Within vdW-DF-C09, the (010) surface of WTiO4 in Cmmm (10.4 Å film) is found to have a calculated energy gap of 0.0 eV.
Within HSE06, a two-dimensional structure of monoclinic indium monoselenide (layer count 4) is found to have a calculated energy gap of 2.0 eV. As measured, InSe (R3m) has a band gap of 1.48 eV (nanostructure, 5 layers, 300 K, Photoluminescence).
Within LDA, the (11-20) surface of ZnGeN₂ (zinc germanium nitride) in R3m, No. 160 (film 6.4 angstroms in thickness) is found to have a calculated energy gap of 0.8 eV. As measured, bulk ZnGeN2 (Pna21) has a band gap of 3.3 eV (approximate value).
Within PBEsol, the (11-20) Mg₂ZnS₃ surface in P-3m1, No. 164 (film 5.4 angstroms in thickness) is found to have a calculated energy gap of 0.2 eV.
Within PBE, HfZrTiGeO₈ in Pmmm, No. 47 is found to have a calculated energy gap of 1.5 eV.
The (11-20) surface of RbBa2PCl2 in P-6m2 (4.5 Å film) was studied in PBE0@PBE, where its calculated energy gap equals 2.4 eV.
Within HSE06@PBE, BeCd4Se2Te3 in Cm is found to have a calculated energy gap of 1.3 eV.
A two-dimensional structure of Y₂Se₃ (yttrium(III) selenide) in R-3m, No. 166 (layer count 2) was studied in HSE03, where its calculated energy gap equals 2.4 eV.
Within PBEsol, the (11-20) PbSnTe₂ surface in R-3m, No. 166 (film 4.5 angstroms in thickness) is found to have a calculated energy gap of 0.8 eV.
rock-salt cesium bromide was studied in revPBE+D3(BJ), where its calculated energy gap equals 4.8 eV. In experiments on CsBr (CsCl type, Pm-3m), the band gap is 7.3 eV (mostly low-temperature values).
ScAgS₂ in R3m, No. 160 was studied in HSE06, where its calculated energy gap equals 2.1 eV.
Within revPBE, the (11-20) GaAl₃N₃P surface in P3m1, No. 156 (film 6.6 angstroms in thickness) is found to have a calculated energy gap of 1.3 eV.
Within HSE06, the (010) surface of HfZrO₄ (HZO) in P2₁/m, No. 11 (film 3.6 angstroms in thickness) is found to have a calculated energy gap of 5.2 eV.
Within PBE0@PBE, MgCd2Te2S in Imm2 is found to have a calculated energy gap of 2.4 eV.
Within PBE0@PBE, the (111) surface of diamond (carbon) (4.1-Å-thick slab passivated with hydrogen) is found to have a calculated energy gap of 4.5 eV. When bulk C (diamond, Fd-3m) is measured, the band gap is 5.4 eV (298 K).
Within HSE06, a two-dimensional structure of Al₄TeSeS₂ is found to have a calculated energy gap of 2.3 eV.
the (11-20) GeSiC₂ surface in R3m, No. 160 (9.5-Å-thick slab passivated with hydrogen) was studied in BLYP+D3, where its calculated energy gap equals 2.4 eV.
Within PBE, the (11-20) surface of MgZnSe2 in R3m (8.3 Å film) is found to have a calculated energy gap of 2.2 eV.
Within PW91, the (010) InGaN₂ surface in Cm, No. 8 (film 5.0 angstroms in thickness) is found to have a calculated energy gap of 0.7 eV. Experimentally, In0.5Ga0.5N (alloy, wurtzite, P63mc) has a band gap of 1.75 eV (film, 295 K, optical absorption).
A sheet of r-BN in R3m (3 layers) was studied in HSE06, where its calculated energy gap equals 5.6 eV. As measured, BN (R3m) has an optical gap of 6.15 eV (film, 1 layer, 4 K, deep-UV reflectance contrast).
A two-dimensional structure of SnZnS₂ in R3m, No. 160 (layer number N = 1) was studied in GLLB-SC, where its calculated energy gap equals 3.0 eV.
The (010) surface of Pb5S4Te in C2/m (6.5 Å film) was studied in HSE06, where its calculated energy gap equals 0.7 eV.
A thin film exposing the (111) face of YIn₃ (~10 Å thick, outermost In replaced by Tl) was studied in PBEsol, where its calculated energy gap equals 0.0 eV.
Within r2SCAN, a two-dimensional structure of VOCl (vanadium(III) oxychloride) in Pmmn, No. 59 (layer number N = 1) is found to have a calculated energy gap of 0.2 eV. When bulk VOCl (Pmmn) is measured, the band gap is 2.0 eV.